When Ni2In-type Fe2Ge is calculated with AM05, the theoretical bandgap energy is 0.0 eV. We ran WC on MgCdTe2 in P3m1, trigonal (ε_biax = +0.75% in the (0001) plane) and found that its hole effective mass m_h* harmonically averaged over directions is 0.356 m_0. When Al3GaP4 in P-43m (-0.75% uniaxial strain along [001]) is calculated with DFT-PBEsol, the average volume per atom is 20 Å3/atom. When NbW3Se8 in P-6m2, hexagonal (ε_biax = +1% in the (0001) plane) is calculated with DFT (LDA), the DOS within ~0.4 eV of E_F is 0.232 states/eV per atom. When Hf2ZrTiO8 in P2 (-2% biaxial strain in the (001) plane) is calculated with DFT-PBEsol, the average in-plane stress (σ_xx + σ_yy)/2 (tensile > 0) is -5.520 GPa. When TiNiSi4 in R-3m is calculated with DFT-PBEsol, the average volume per atom is 14 Å3/atom. We ran DFT-PBEsol on In2AlGaSe6 in R3, rhombohedral and found that its calculated density is 5.747 g cm⁻³, its avg. NN distance r_NN is 2.586 angstrom, its lattice constant a is 6.688 angstrom, its unit cell dimension c is 17.91 angstrom and its mean first-shell distance at the Se site is 2.621 angstrom. When In3BN4 in Pm, monoclinic is calculated with DFT (r2SCAN), the average volume per atom is 13 Å3/atom. When ErCoAuB2 in I-4m2, tetragonal is calculated with MACE-MPA-0 (machine-learned potential), the single-crystal elastic constant C44 is 69.36 GPa, the Poisson's ratio ν_H in the Hill approximation is 0.296, the longitudinal acoustic velocity (polycrystalline average) is 4.765 km s⁻¹, the polycrystalline transverse sound velocity is 2.564 km s⁻¹ and the Θ_D (elastic) is 366.6 K. When In4Se3S in R3m, rhombohedral is calculated with hybrid DFT (HSE06), the theoretical minimum direct energy gap is 0.748 eV. We ran PET-MAD-S 1.6 (machine-learned potential) on niobium diarsenide in C2/m, monoclinic (relaxed from C2) and found that its bulk modulus K is 111 GPa. When fluorite TiO2 in Fm-3m is calculated with revPBE, the electron band mass is 0.77 m_0. In experiments on TiO2 (anatase, I41/amd), the electron mass is 1 m_e (single crystal). When copper in Cmcm, orthorhombic is calculated with DFT (r2SCAN) (remark: doubtful: it includes the strain energy of another functional's geometry), the energy per atom referenced to the I4/mmm structure is 113.9 meV per atom. We ran HSE06@PBE on LaYAl2O6 in R32, rhombohedral ([0001] axis strained uniaxially by -1%) and found that its theoretical bandgap energy is 6.7 eV. When ReSTe in F-43m, cubic (under +4.5% shear between [001] and [110]) is calculated with hybrid DFT (HSE06) (remark: doubtful: the step to a band edge, which was taken from another method's bands, may not hold here), the theoretical bandgap energy is 0.3 eV. We ran DFT (LDA) on Mg3Zn2O5 in R-3m, rhombohedral (P = 8 GPa) and found that its average volume per atom is 9 Å3/atom. We ran DFT (LDA) on GaBAs2 in P-6m2, hexagonal and found that its average volume per atom is 22 Å3/atom. When cubic PTO in Pm-3m, cubic is calculated with DFT (LDA), the enthalpy of formation is -2.7 eV atom⁻¹. In experiments on PbTiO3 (macedonite, P4mm), the formation enthalpy is -1198.7 kJ/mol (298.15 K). We ran DFT (LDA) on Ti3Nb2C2N3 in Imm2, orthorhombic (ε_biax = -1.5% in the (001) plane) and found that its DOS within ~0.2 eV of E_F is 0.407 states/eV per atom. When SiZrO4 in P-4m2 is calculated with MACE-MPA-0 (machine-learned potential), the average volume per atom is 11 Å3/atom. When SiZrO4 (I41/amd) is measured, the volume is 10.91 Å³/atom (diffraction). When Sn4S5Se3 in P3m1 (-4.5% biaxial strain in the (0001) plane, other dimensions held) is calculated with r²SCAN+rVV10 (remark: doubtful: the gap is so narrow that the bands may be crossed or inverted), the theoretical minimum direct energy gap is 0.769 eV. Measurements on unstrained SnS1.25Se0.75 (alloy, P-3m1) find an optical gap of 1.71 eV (300 K, piezoreflectance). When Mn2SSe in P3m1, trigonal is calculated with PET-OMat-S (machine-learned potential) (remark: not the ground state), the lowest optical-branch frequency at the BZ center (negative for an imaginary mode) is 60.89 cm^-1. We ran GFN1-xTB (tight binding) on In4As3N in P-43m, cubic and found that its average volume per atom is 25 Å3/atom. When rock-salt lead(II) selenide is calculated with DFT-PBE, the theoretical bandgap energy is 0.3 eV. In the lab, it shows a band gap of 0.26 eV (rocksalt, direct). When Zr2GeSiO8 in I-4, tetragonal is calculated with PW91, the theoretical minimum direct energy gap is 4.130 eV. When MgZnO2 in P3m1, trigonal (ε_biax = +0.75% in the (11-20) plane) is calculated with DFT-PBE, the elastic strain energy is 0.675 meV per atom and the average in-plane stress (σ_xx + σ_yy)/2 (tensile > 0) is 1.321 GPa. When InAl3O6 in Cm, monoclinic (ε_biax = +0.5% in the (001) plane) is calculated with HSE06@PBE, the theoretical minimum direct energy gap is 4.988 eV. We ran DFT-PBE on MnFeB2 in Pmc2_1, orthorhombic and found that its DOS within ~0.2 eV of E_F is 0.475 states/eV per atom, its spin polarization near the Fermi level is -60.50 % and its highest spin moment of any atom is 1.805 Bohr magnetons. We ran rSCAN on TiSi in F-43m (remark: doubtful: it includes the strain energy of another functional's geometry) and found that its energy per atom referenced to the Cmmm structure is 1093 meV per atom. When BiTaSe4 in Cmmm, orthorhombic is calculated with MACE-MPA-0 (machine-learned potential) (remark: without LO-TO splitting), the highest optical phonon frequency at Γ is 216 cm^-1. When ZrTi2N3 in I4/mmm, tetragonal ((001) biaxial strain, ε_∥ = +2%, ε_⊥ = 0) is calculated with PET-MAD-S 1.6 (machine-learned potential), the elastic strain energy is 15.43 meV per atom and the average in-plane stress (σ_xx + σ_yy)/2 (tensile > 0) is 11.13 GPa. We ran EAM (force field) on B2 AuMg in Pm-3m (+2.4% uniaxial strain along [001]) and found that its lowest optical-branch frequency at the BZ center (negative for an imaginary mode) is 252.3 cm^-1.